Computed values

AlBN2, (11-20) film, about 8 Å thick ({110} on the underlying cubic axes), with Sc for the outermost Al / PBEsol0 / calculated Eg: 3.30 eV
Ag(0001) slab in R3̄m, no. 166, 14.2 Å film / r²SCAN / surface formation energy: 0.91 J/m² [experiment: Ag (Fm-3m): mean surface energy = 1.14 J/m² (crystal-vapour)]
HfZr₂N₃ in P3̄m1, no. 164, C_N (next to 6 Zr), 16.7% C / GGA-PBE / near-Fermi-level density of states (DOS, window half-width ≈ 0.4 eV): 0.298 states/eV per atom
ordered In₀.₅Ga₀.₂₅Al₀.₂₅N(112̄0) slab in R3m, no. 160, 8.3 Å film / GGA-PBE / calculated Eg: 0.64 eV
KBiS2 in P4/mmm, (110) surface, 17.8 Å film / HSE03 (remark: doubtful: the step to a band edge, which was taken from another method's bands, may not hold here) / calculated Eg: 0.41 eV [experiment: bulk KBiS2 (R-3m): band gap = 1.55 eV (powder, diffuse reflectance)]
merenskyite (PdTe₂), neutral V_Te, 27-atom cell / GGA-PBEsol / average outward movement of the atoms coordinating the defect site: 0.121 Å / maximum host-atom displacement: 0.184 Å
Cu₄Al₃(100) slab in C2/m, no. 12, 12.7 Å film / r²SCAN (remark: doubtful: it includes the strain energy of another functional's geometry) / surface formation energy: 1.50 J/m²
PtNiSi(100) slab in I4̄m2, no. 119, 7.8 Å film / r²SCAN / electron work function: 5.06 eV
Al₂AsBi(112̄0) slab in P3m1, no. 156, 8.6 Å film / GGA-PBE / average nearest-neighbor distance ⟨dNN⟩: 2.535 Å / geometric slab thickness excluding atomic radii: 7.591 Å / separation of the closest pair of atoms: 2.443 Å
Mn₃Ni₆InGa₂ in P3̄m1, no. 164 / r²SCAN / near-Fermi-level density of states (DOS, window half-width ≈ 0.4 eV): 0.567 states/eV per atom / spin polarization near EF: -37.66 % / largest local magnetic moment (spin contribution): 3.746 Bohr magnetons
Nb₃Ga₂ in P4/mbm, no. 127, neutral V_Nb (4-fold site), 30-atom cell, Ga-rich / DFT-LDA (remark: doubtful: it includes the strain energy of another functional's geometry) / ΔEf: 3.11 eV
ordered MgSn₀.₅Si₀.₅N₂(100) slab in I4̄, no. 82, 11.8 Å film / PBE+D3 (remark: doubtful: it includes the strain energy of another functional's geometry) / surface formation energy: 3.08 J/m²
GaAl4Sb5 in Imm2, (100) surface, 8.7 Å film / PET-OMat-S (machine-learned potential) / surface formation energy: 0.52 J/m²
AlB₃N₄ in P6₃mc, no. 186 / MACE-MPA-0 (machine-learned potential) / formation enthalpy: -1.07 eV/atom
PdTe in P42/m, neutral Te vacancy, 32-atom cell, Te-rich / PET-MAD-S 1.6 (machine-learned potential) / ΔEf: 2.74 eV
ordered Mg₀.₅Hg₀.₅Se(112̄0) slab in P3m1, no. 156, 8.5 Å film / DFT-LDA / valence band maximum below the vacuum level: 5.98 eV
Bi₃SbTe₆, neutral V_Te (site 1 of 6) in a sheet, 20-atom cell, from the pure elements / PBEsol+D3 (remark: doubtful: it includes the strain energy of another functional's geometry) / ΔEf: 1.41 eV
TiMo₂TaS₈ in Pmm2, no. 25 / r2SCAN+D3(BJ) / near-Fermi-level density of states (DOS, window half-width ≈ 0.4 eV): 0.447 states/eV per atom
ScLuO3, (001) film, about 12 Å thick (on the ordered crystal's own axes) / GGA-PBE / calculated Eg: 3.96 eV
cooperite (PtS) / MACE-MPA-0 (machine-learned potential) / volume: 19.1 Å^3/atom [experiment: volume = 18.36 Å³/atom (diffraction)]
anatase HfO₂(100) slab, 8.0 Å film / CHGNet 0.3.0 (machine-learned potential) / surface formation energy: 0.87 J/m²
ordered Si₀.₅Ge₀.₂₅Sn₀.₂₅ in P3m1, no. 156, neutral Si_Ge, 36-atom cell, from the pure elements / DFT-LDA (remark: doubtful: it includes the strain energy of another functional's geometry) / ΔEf: 0.06 eV
MgSiO₃, (001) film, about 7 Å thick, with Se for the outermost O / GGA-PBE / average nearest-neighbor distance ⟨dNN⟩: 1.889 Å / thickness between the outermost atoms: 8.437 Å / nearest-neighbor distance between a substituted site and the rest of the film: 2.272 Å
In₃As₂Sb(112̄0) slab in P3m1, no. 156, 4.4 Å film / HSE / valence band maximum below the vacuum level: 5.36 eV
Sb4S4BrI3 in Pm, As substituting for S (site 3 of 4), 1 in 8 / HSE (remark: doubtful) / net μ_spin per cell: 0.998 Bohr magnetons
NbP in P6̄m2, no. 187, neutral V_P, 36-atom cell, P-rich / WC (remark: doubtful: it includes the strain energy of another functional's geometry) / ΔEf: 4.18 eV
PdHf₂ in Fm3̄m, no. 225, neutral V_Pd, 24-atom cell / r²SCAN / average outward movement of the atoms coordinating the defect site: -0.107 Å / maximum host-atom displacement: 0.107 Å
CdI2-type HfS₂, sheet, 5 layers / MS2 / valence band maximum below the vacuum level: 6.47 eV
In2GaAlO6 in P-6m2, neutral In interstitial, 30-atom cell, from the pure elements / optB88-vdW (remark: doubtful: it includes the strain energy of another functional's geometry) / ΔEf: 7.09 eV
BiSbSeTe₂ in R3m, no. 160, sheet, 2 layers / DFT-LDA (remark: doubtful) / valence band maximum below the vacuum level: 5.10 eV
Sr₃P₄ in Fdd2, no. 43 / GGA-PBE (remark: doubtful: it includes the strain energy of another functional's geometry) / formation enthalpy: -0.95 eV/atom
NbSnPtS₆ in Cm, no. 8, sheet, 2 layers / PBE+D3(BJ) / near-Fermi-level density of states (DOS, window half-width ≈ 0.2 eV): 0.360 states/eV per atom